Computed values

Within DFT-LDA, hexagonal cadmium telluride (#186) (+0.5% uniaxial strain parallel to [1-100]) is found to have a volume per atom of 33.6 Å³/atom. In the lab, unstrained CdTe (F-43m) shows a volume of 34.01 Å³/atom (diffraction).
yttrium scandate (#194) (+1.6% uniaxial strain parallel to [1-100]) was studied in DFT (PBE) (remark: doubtful), where its harmonic mean of the directional hole effective masses equals 1.411 m_e.
In2O (Pn-3m) was studied in r2SCAN meta-GGA, where its density of states within about 0.2 eV of the Fermi energy equals 0.440 states/eV per atom, its C11 equals 87.08 GPa, its C12 equals 50.11 GPa and its C44 equals -6.93 GPa.
Within LAK, Ge3 Si1 (#186) (remark: doubtful: it includes the strain energy of another functional's geometry) is found to have an E_form of 0.04 eV atom⁻¹.
Within GFN1-xTB (tight binding), Mo3 S6 Se2 W1 (#8) (+4.5% (100) biaxial strain) (remark: doubtful: it relaxed to a cell whose proportions differ from the given one's by over 8%) is found to have a harmonic mean of the directional hole effective masses of 0.842 m_e, an E_strained − E_unstrained of 40.17 meV per atom and an average of the two in-plane principal stresses (tension taken as positive) of 7.359 GPa.
Within r2SCAN meta-GGA, vacancy-ordered double perovskite Rb2SnBr6 (Fm-3m) is found to have a calculated min. direct gap of 1.663 eV.
Within HSE06 hybrid DFT, Al3 B2 N6 Sc1 (#1) is found to have a calculated E_g of 4.02 eV.
A 2D form of As1 Ge1 Se1 (under an in-plane biaxial strain of +3%) was studied in HSE06+D3(BJ), where its electron affinity equals 3.75 eV.
A 2D form of chromium sulfide bromide was studied in MS2, where its electron affinity equals 4.98 eV.
the iridium cobalt silicide IrCoSi2 (#4) was studied in PET-OMat-S (machine-learned potential), where its bulk modulus equals 234 GPa.
C1 Pb1 Sn1 Ti1 (#156) was studied in DFT (PBE), where its density ρ equals 7.458 g cm⁻³, its average nearest-neighbor distance equals 2.286 Å, its unit cell dimension a equals 3.503 Å, its c lattice constant equals 8.084 Å and its first-shell ⟨d⟩ at the Ti site equals 1.962 Å.
the tungsten ruthenium iridium oxide WRuIr2O8 (#47) was studied in DFT (PBE), where its E_form equals -1.14 eV atom⁻¹.
Within r2SCAN+rVV10, the tin rhenium selenide SnReSe4 (#187) (remark: doubtful: it includes the strain energy of another functional's geometry) is found to have an E_form of -0.09 eV atom⁻¹.
Within DFT (PBE), Br3 K4 P3 (#8) is found to have a shortest K–neighbor distance in the first coordination shell of 3.130 Å.
defect chalcopyrite cadmium gallium selenide (-1.5% (001) biaxial strain) was studied in PBEsol+D3, where its electron band mass equals 0.13 m_e. Experimentally, unstrained CdGa2Se4 (I-4) has an electron mass of 0.14 m_e (single crystal, 13 K, analysis of measured exciton spectra).
Mo3Co intermetallic (#223) (using the Mo3Ir cell parameters) was studied in DFT (PBEsol), where its magnetization M equals 0.41 μ_B/atom.